When Au<sub>2</sub>RbAs in Cmcm (lattice parameters set to CsAu<sub>2</sub>As values) is calculated with hybrid DFT (HSE06), the calculated smallest valence-to-conduction band gap at the same k-point is 1.767 eV. When TiCaAs<sub>2</sub>O<sub>8</sub> in P-3 is calculated with optB86b-vdW (remark: doubtful), the effective mass of electrons is 1.55 m₀. We ran DFT (r2SCAN) on ScAlSi2 in P-3m1 (remark: without LO-TO splitting) and found that its highest phonon wavenumber at q = 0 (without LO–TO splitting) is 431 cm⁻¹. We ran PET-OMAD-S (machine-learned potential) on HfZr3P4 in P-3m1 (P-3m1 order with 5% unlike pairs) and found that its atomic volume is 18.0 Å^3/atom. When Sn<sub>4</sub>CuPd<sub>2</sub>Ni in C2/m is calculated with DFT (PBEsol) (remark: without LO-TO splitting), the highest phonon wavenumber at q = 0 (without LO–TO splitting) is 236 cm⁻¹. In the lab, C10Br8 (Pbcn) shows a volume of 20.44 Å³/atom (100 K, diffraction). When C<sub>10</sub>Br<sub>8</sub> in P2<sub>1</sub>/c is calculated with PET-MAD-S 1.6+D3(BJ) (machine-learned potential), the atomic volume is 21.2 Å^3/atom. When LiGeBiTe<sub>3</sub> in P3m1 is calculated with MS2, the atomic volume is 27.6 Å^3/atom. When AlTe in Fm-3m is calculated with DFT (r2SCAN), the atomic volume is 24.9 Å^3/atom. When La2In2SeS5 in Cm (on the lattice of Y2In2SeS5) is calculated with HSE06+D3, the calculated smallest valence-to-conduction band gap at the same k-point is 1.705 eV. When PdBaAs in P-6m2 is calculated with SOGGA (remark: doubtful: the average over energy may be far from the value at the Fermi level itself, and can even change the other way), the electronic density of states near the Fermi level (within about 0.2 eV) is 0.653 states/eV per atom. We ran mTASK on TaMgO<sub>3</sub> in Cmcm and found that its electronic density of states near the Fermi level (within about 0.2 eV) is 0.128 states/eV per atom. We ran EAM (force field) on Pd<sub>6</sub>FeMg in Cmmm and found that its atomic volume is 15.0 Å^3/atom. When Cd<sub>3</sub>SnSe<sub>4</sub> in I4/mmm (-3% (001) biaxial strain) is calculated with hybrid DFT (HSE06), the calculated electronic band gap is 0.00 eV. As measured, unstrained Sb2Se2Te (hexagonal, R-3m) has a = 4.12, c = 29.5 Å (single crystal, approximate, end of single-phase solid solution range). When Sb2Se2Te in R-3m (+2% uniaxial strain along [11-20]) is calculated with HSE06+D3, the lattice parameter a is 4.092 Å, the c-axis lattice parameter is 29.49 Å, the mass density is 6.088 g cm⁻³, the mean distance to the closest neighbouring atom is 2.847 Å, the d<sub>min</sub>(Te–first shell) is 3.130 Å and the longest center-to-vertex distance in the Te coordination polyhedron is 3.136 Å. We ran OFR2 on Pt<sub>2</sub>TiSe<sub>3</sub>Te<sub>3</sub> in P3m1 and found that its electronic density of states near the Fermi level (within about 0.2 eV) is 0.294 states/eV per atom. When CsZn4N2As in P4/mmm is calculated with PET-OMat-S (machine-learned potential), the formation enthalpy is 0.05 eV atom⁻¹. We ran DFT (r2SCAN) on ScBa<sub>3</sub>O in Pm-3m and found that its formation enthalpy is -0.84 eV atom⁻¹. When Ir<sub>2</sub>MnV in P4/mmm is calculated with DFT (PBEsol) (remark: doubtful), the magnetic moment per atom is 0.39 μ_B/atom. When unstrained ZrO2 (monoclinic, P21/c) is measured, the smallest direct gap is 5.3 eV (electron energy loss spectroscopy). We ran hybrid DFT (HSE06) on orthorhombic-I ZrO2 in Pbca (+1.6% biaxial strain in the (001) plane) and found that its calculated smallest valence-to-conduction band gap at the same k-point is 5.412 eV. When C22H14N2 (P21/c) at ambient pressure is measured, the volume is 9.59 Å³/atom (293 K, diffraction). We ran r2SCAN+D3(BJ) on C<sub>22</sub>H<sub>14</sub>N<sub>2</sub> in P2<sub>1</sub>/c (under 3 GPa pressure) and found that its atomic volume is 8.0 Å^3/atom. We ran MACE-MPA-0 (machine-learned potential) on Al<sub>5</sub>B<sub>2</sub>P<sub>2</sub>As<sub>5</sub> in R3m and found that its atomic volume is 19.9 Å^3/atom. When In<sub>2</sub>Ga<sub>2</sub>B<sub>2</sub>AsSb<sub>5</sub> in Pmm2 is calculated with DFT (r2SCAN), the longest center-to-vertex distance in the Ga coordination polyhedron is 2.636 Å. We ran hybrid DFT (HSE06) on InBaTe<sub>2</sub>F in P4/mmm and found that its electronic density of states near the Fermi level (within about 0.2 eV) is 0.185 states/eV per atom. We ran DFT (r2SCAN) on Rb2ZnF2I2 in I4/mmm (remark: doubtful) and found that its hole effective mass (harmonic mean over directions) is 1.153 m₀. When ZrCu2Sn in P63/mmc (-2.4% biaxial strain in the (0001) plane) is calculated with PET-OMat-S (machine-learned potential), the energy difference ΔE with respect to the unstrained lattice is 14.75 meV per atom and the average in-plane stress (σ<sub>xx</sub> + σ<sub>yy</sub>)/2 (tensile > 0) is -5.825 GPa. We ran PET-OMAD-S (machine-learned potential) on Al<sub>5</sub>CuRu<sub>4</sub> in P4/mmm (uniaxial strain ∥ [100]: -1.5%) and found that its atomic volume is 13.0 Å^3/atom. When an ultrathin sheet of BiSbTe<sub>3</sub> is calculated with PBEsol+D3(BJ), the calculated electronic band gap is 0.76 eV. When LiBGeS<sub>4</sub> in I-4 is calculated with hybrid DFT (HSE06), the calculated smallest valence-to-conduction band gap at the same k-point is 4.161 eV and the hole effective mass (harmonic mean over directions) is 0.611 m₀. We ran r2SCAN+rVV10 on MoSn2S2Se4 in P3m1 (at 6 GPa) and found that its lattice parameter a is 3.568 Å, its c-axis lattice parameter is 16.91 Å, its mass density is 6.353 g cm⁻³, its mean distance to the closest neighbouring atom is 2.567 Å, its d<sub>min</sub>(Sn–first shell) is 2.539 Å and its longest center-to-vertex distance in the Sn coordination polyhedron is 2.630 Å. We ran DFT (PBEsol) on tetragonal AgAl$_{2}$CuTe$_{4}$ in I$\bar{4}$, tetragonal and found that its calculated smallest valence-to-conduction band gap at the same k-point is 1.058 eV. We ran DFT (r2SCAN) on Cu3Au-type SnPt<sub>3</sub> (shear strain of +1.8% between the [110] and [001] directions) and found that its electronic density of states near the Fermi level (within about 0.2 eV) is 0.287 states/eV per atom, its Fermi velocity averaged over the Fermi surface is 3.165 10⁵ m/s, its energy difference ΔE with respect to the unstrained lattice is 1.162 meV per atom and its shear stress component is 1.309 GPa. We ran hybrid DFT (HSE06) on Pb<sub>2</sub>NiPdLa<sub>2</sub> in P-6m2 and found that its electronic density of states near the Fermi level (within about 0.2 eV) is 0.594 states/eV per atom, its Hill shear modulus is 28.84 GPa, its Hill Young's modulus E<sub>H</sub> is 76.06 GPa, its elastic constant C<sub>11</sub> is 131.1 GPa, its elastic constant C<sub>12</sub> is 85.56 GPa and its elastic constant C<sub>13</sub> is 48.04 GPa.